{"compound": "GdMg11FeSi11O36", "space_group": "#6", "method": "r2SCAN", "bulk modulus [GPa]": 213}
{"compound": "Mg5Ni3Ta4O18", "space_group": "#143", "method": "r2SCAN+U", "shear modulus [GPa]": 82, "Young's modulus [GPa]": 213}
{"compound": "Zr6ON2", "space_group": "Pnnm", "system": "(012) surface", "method": "r2SCAN", "work function [eV]": 3.13}
{"compound": "M'-type YTaO4", "system": "(0 1 0) surface", "method": "r2SCAN", "ionization potential [eV]": 7.87}
{"compound": "Ti8Ta4Sn5C8", "space_group": "#187", "method": "r2SCAN", "density [g/cm³]": 8.51, "energy above competing phases [meV/atom]": -9, "cohesive energy [eV/atom]": 6.64, "states at Fermi level [per eV per atom]": 0.37}
{"compound": "ThHfO4", "space_group": "#15", "system": "(0 1 0) surface, against: InP", "method": "r2SCAN", "remark": "about 0.9 eV less on a face of like energy", "semilocal ionisation energy [eV]": 7.60, "semilocal electron affinity [eV]": 2.42}
{"compound": "CaNiSi2", "space_group": "#63", "method": "r2SCAN", "density [g/cm³]": 3.86, "energy above competing phases [meV/atom]": -12, "cohesive energy [eV/atom]": 4.63, "states at Fermi level [per eV per atom]": 0.39}
{"compound": "LiMg2Hg2AlS6", "space_group": "#1", "system": "(1 0 0) surface", "method": "r2SCAN+rVV10", "surface energy [J/m2]": 0.47}
{"compound": "CdBe31Te32", "space_group": "P-43m", "method": "r2SCAN", "volume [Å³/atom]": 23.1}
{"compound": "delafossite CuGaO2", "space_group": "R-3m", "method": "r2SCAN+rVV10", "volume [Å³/atom]": 10.8, "measured": "volume = 11.32 Å³/atom (diffraction)"}
{"compound": "MgInAlSiO6", "space_group": "#4", "system": "(0 1 2) surface", "method": "r2SCAN", "surface energy [J/m2]": 1.39}
{"compound": "Lu3Y3Ni2", "space_group": "#26", "method": "r2SCAN", "shear modulus [GPa]": 21, "Young's modulus [GPa]": 56}
{"compound": "Ag3HgAl2", "space_group": "#187", "system": "(10-11) surface", "method": "r2SCAN", "surface energy [J/m2]": 0.73}
{"compound": "Ag4SnGe3P4H12I8Br4", "space_group": "#1", "method": "HSE06", "density [g/cm³]": 3.68, "energy above competing phases [meV/atom]": -1}
{"compound": "Cr2MnC2", "space_group": "#63", "method": "PBEsol", "remark": "the magnetic order is undecided", "largest atomic moment [μB]": 0.45, "magnetisation [T]": 0.15, "size of the spin polarisation at Fermi level [%]": 9, "lead of parallel spins over the best other order [meV per magnetic atom]": 3}
{"compound": "KMo6S12", "space_group": "#2", "system": "(0 0 1) surface, slab: large", "method": "RPBE", "adsorption energy of H by RPBE [eV]": -0.05, "adsorption energy of OH by RPBE [eV]": 1.12, "adsorption energy of H less that of OH by RPBE [eV]": -1.17}
{"compound": "SnGe", "space_group": "F-43m", "method": "r2SCAN", "volume [Å³/atom]": 28.8}
{"compound": "MgIn2(P2S6)2", "space_group": "#3", "method": "r2SCAN+rVV10", "volume [Å³/atom]": 22.1}
{"compound": "ErPt2", "space_group": "#227", "system": "(3 3 1) surface", "method": "r2SCAN", "surface energy [J/m2]": 1.64}
{"compound": "Ba2PdGeSi2", "space_group": "#25", "system": "(1 1 1) surface", "method": "RPBE", "adsorption energy of whole H2O in RPBE [eV]": -0.53}
{"compound": "Li2VO3(OH)", "space_group": "#4", "method": "r2SCAN+D4", "volume [Å³/atom]": 10.2}
{"compound": "MgZnSi2N4", "space_group": "#7", "system": "(0 1 0) surface", "method": "r2SCAN", "ionization potential [eV]": 4.98}
{"compound": "NbSb", "space_group": "#85", "method": "r2SCAN", "bulk modulus [GPa]": 95}
{"compound": "B3AsO6", "space_group": "#19", "method": "r2SCAN+rVV10", "volume [Å³/atom]": 12.9}